[GGA-PBE] ordered Ge0.25Si0.75 [#160], pressure: 1.5 GPa: lowest optical phonon at the zone centre (negative if imaginary) = 91.63 cm⁻¹
[HSE06@PBE] CsAlO2 [#227], (001) in-plane biaxial strain of +2%: computed band gap = 6.0 eV
[RPBE] hcp Ir: lowest optical phonon at the zone centre (negative if imaginary) = 106.5 cm⁻¹
[rev-vdW-DF2] W2Mo2Se3Te5 [P3m1], +3.38% shear strain between [1-100] and [0001]: mean distance to the nearest neighbour = 2.642 Å, shortest distance from Te to its first shell of neighbours = 2.718 Å, longest distance from Te to its first shell of neighbours = 2.734 Å
[GGA-PBEsol] Ti3SiO8 [C2/m], +2% biaxial strain in the (001) plane: longest distance from O to its first shell of neighbours = 1.986 Å, strain normal to the (001) plane = -2.295 %
[PBE+D3(BJ)] Al6Se5S [#8]: volume = 24 Å³ per atom
[PBEsol+U] BaSnTi2O6 [#99]: mean electron effective mass = 0.96 electron masses
[rSCAN] Ru [Fm-3m]: volume = 14 Å³ per atom [lab value: Ru (P63/mmc): volume 13.55 Å³/atom (diffraction)]
[RPBE+D3] ordered AlTe0.5Se0.5 [#160]: hole mass (harmonic mean over directions) = 0.395 m_e
[r²SCAN] MnCoPt3Ni3 [P-4m2] (remark: doubtful: it includes the strain energy of another functional's geometry): formation energy = -0.3 eV per atom
[rev-vdW-DF2] NbSn3Se8 [P-6m2], on the lattice of NbMo3Se8: computed band gap = 0.0 eV
[rev-vdW-DF2] Al2NCl [#31]: density = 2.533 g/cm³, mean distance to the nearest neighbour = 2.099 Å, lattice constant a = 2.960 Å, lattice constant b = 10.20 Å, lattice constant c = 4.489 Å, mean distance from the Al site to its first shell of neighbours = 2.175 Å
[r²SCAN] AlN [Fm-3m]: shear modulus (Hill average) = 243.4 GPa, Young's modulus (Hill average) = 565.4 GPa, elastic constant C11 = 476.4 GPa, elastic constant C12 = 179.4 GPa, elastic constant C44 = 339.0 GPa [lab value: AlN (P63mc): shear modulus 135 GPa (isotropic average of measured elastic constants), Young's modulus 345 GPa (bulk value)]
[GGA-PBEsol] CsCl-type CsBr [#221]: computed band gap = 4.5 eV [lab value: band gap 7.3 eV]
[GGA-PBEsol] TiHf2SiO8 [Pm]: formation energy = -3.2 eV per atom
[PBE+D3(BJ)] Zn2SbBr [P3m1], on the lattice of Zn2AsBr (remark: doubtful): mean Fermi velocity = 4.722 10⁵ m/s
[GGA-PBEsol] InScO3 [#194], (0001) in-plane biaxial strain of -0.75%: lattice constant a = 3.397 Å, lattice constant c = 12.57 Å, density = 5.492 g/cm³, mean distance to the nearest neighbour = 2.072 Å, shortest distance from Sc to its first shell of neighbours = 1.961 Å, longest distance from Sc to its first shell of neighbours = 2.109 Å
[GGA-PBE] C15 NbCo2 [#227], (001) in-plane biaxial strain of +2%: volume = 13 Å³ per atom [lab value: unstrained NbCo2 (Fd-3m): volume 12.95 Å³/atom (diffraction)]
[SevenNet-l3i5 (machine-learned potential)] matlockite PbFCl: volume = 21 Å³ per atom [lab value: volume 20.40 Å³/atom (diffraction)]
[r2SCAN+rVV10] Ge2SbGaTe5 [P3m1], -0.75% biaxial strain in the (0001) plane: computed band gap = 0.0 eV
[r²SCAN] Pb7SSe3Te3 [#8], sheared by +3% between the [100] and [010] axes (remark: doubtful: the cells may differ in a second way, such as a distortion that only some of them made, so their differences needn't come from the stated change): mean distance to the nearest neighbour = 2.992 Å, shortest distance from Se to its first shell of neighbours = 2.962 Å, longest distance from Se to its first shell of neighbours = 3.378 Å
[revPBE] NiCu2 [#139]: mean Fermi velocity = 4.375 10⁵ m/s
[PBE+D3(BJ)] LiInPCl [#160]: formation energy = -0.8 eV per atom
[RPBE] KMgAs [#129]: shear modulus (Hill average) = 16.85 GPa, Young's modulus (Hill average) = 40.68 GPa, elastic constant C11 = 60.45 GPa, elastic constant C12 = 7.31 GPa, elastic constant C13 = 12.49 GPa